According to SevenNet-l3i5+D3(BJ) (machine-learned potential), CsReF$_6$ (R$\bar{3}$, no. 148) has a mean atomic volume of 18.1 Å³/atom. Measurements on CsReF6 (R-3) find a volume of 18.11 Å³/atom (diffraction).
At the DFT (PBEsol) level, La$_2$AgAuSi$_2$ (C2/m, no. 12) shows a mean atomic volume of 22.6 Å³/atom.
At the DFT (PBEsol) level, Hf$_2$ZrTiN$_2$ (Amm2, no. 38) shows a mean atomic volume of 14.5 Å³/atom.
At the PET-MAD-S 1.6 (machine-learned potential) level, K2MgH3F (Immm) shows a mean atomic volume of 15.4 Å³/atom.
At the r2SCAN meta-GGA level, CuNi$_5$In$_2$ (Amm2, no. 38) shows a mean atomic volume of 12.8 Å³/atom.
According to PET-OMAD-S (machine-learned potential), Mg$_2$ZnN$_2$ (I4/mmm, no. 139) has a mean atomic volume of 11.8 Å³/atom.
According to DFT (PBEsol), Y$_7$Pt$_2$Se$_2$ (Imm2, no. 44) has a mean atomic volume of 24.5 Å³/atom.
According to PET-OMat-S+D3(BJ) (machine-learned potential), Bi$_2$MoO$_6$ (C2/m, no. 12) has a mean atomic volume of 13.8 Å³/atom. Experimentally, Bi2MoO6 (Pca21) has a volume of 13.64 Å³/atom (diffraction).
According to EAM (force field), WPd$_2$Pt (Fmmm, no. 69) has a mean atomic volume of 15.8 Å³/atom.
At the r2SCAN+rVV10 level, beta-TiCu$_4$ shows a mean atomic volume of 12.2 Å³/atom.
At the HSE06 hybrid DFT level, ZrTiPd2 (P4/mmm) shows a mean atomic volume of 17.0 Å³/atom.
According to B1WC, Sr3SiO (Imma) has a mean atomic volume of 24.9 Å³/atom. Experiment gives Sr3SiO (Pnma) a volume of 25.54 Å³/atom (diffraction).
According to r2SCAN meta-GGA, BaSr$_3$Sn$_2$Te$_6$ (P1, no. 1) has a mean atomic volume of 38.0 Å³/atom.
According to DFT (PBEsol), Sn$_2$Ge$_8$S$_2$TeSe$_7$ (Pm, no. 6) has a mean atomic volume of 22.7 Å³/atom.
At the r2SCAN meta-GGA level, AgCu$_5$Zn$_4$ (P4/mmm, no. 123) shows a mean atomic volume of 12.8 Å³/atom.
At the r2SCAN+rVV10 level, Ag$_2$HfCl$_6$ (P$\bar{3}$1m, no. 162) shows a mean atomic volume of 25.1 Å³/atom.
According to PET-OMAD-S (machine-learned potential), SrCuS$_2$ (Cmcm, no. 63) has a mean atomic volume of 22.2 Å³/atom.
According to r2SCAN meta-GGA, CsCuO (I4/mmm, no. 139) has a mean atomic volume of 24.5 Å³/atom. In experiments on CsCuO (Ama2), the volume is 25.60 Å³/atom (diffraction).
According to DFT (PBEsol), BaPd2AsSb (Fmmm) (remark: doubtful: it relaxed to a cell whose proportions differ from the given one's by over 8%) has a mean atomic volume of 22.2 Å³/atom.
According to SevenNet-0 (machine-learned potential), Y$_2$HfTi$_3$Rh$_6$ (I4mm, no. 107) has a mean atomic volume of 17.3 Å³/atom.
At the PET-OMat-S (machine-learned potential) level, Y$_4$Ag$_2$ZnAl (R$\bar{3}$m, no. 166) shows a mean atomic volume of 23.9 Å³/atom.
At the vdW-DF-cx level, RbLi2Br3 (Immm) shows a mean atomic volume of 27.9 Å³/atom.
At the SevenNet-l3i5 (machine-learned potential) level, Mg$_4$Pt$_4$Zn$_3$In (P$\bar{4}$3m, no. 215) shows a mean atomic volume of 19.7 Å³/atom.
At the r2SCAN+D3(BJ) level, Ca2HFBrCl (I212121) shows a mean atomic volume of 18.2 Å³/atom.
At the r2SCAN+D3(BJ) level, IrSbS (Pca2$_1$, no. 29) shows a mean atomic volume of 18.4 Å³/atom. Measurements on it find a volume of 18.23 Å³/atom (diffraction).
At the r2SCAN+rVV10 level, Y3Sb2S (P-3m1) shows a mean atomic volume of 26.5 Å³/atom.
At the DFT (PBEsol) level, Y4CuIn (P21/m) shows a mean atomic volume of 25.8 Å³/atom.
At the r2SCAN meta-GGA level, Ni$_5$Ru$_3$ (Amm2, no. 38) shows a mean atomic volume of 11.7 Å³/atom.
At the OFR2 level, Ge3Se2O4 (P1) shows a mean atomic volume of 17.2 Å³/atom.
According to MACE-MPA-0 (machine-learned potential), PdPt$_3$Te$_8$ (R$\bar{3}$, no. 148) has a mean atomic volume of 25.2 Å³/atom.
At the PET-MAD-S 1.6 (machine-learned potential) level, PtCu$_3$Zn (C2/m, no. 12) shows a mean atomic volume of 12.7 Å³/atom.
At the r2SCAN meta-GGA level, GaIn3SbP2As (Cm) shows a mean atomic volume of 27.2 Å³/atom.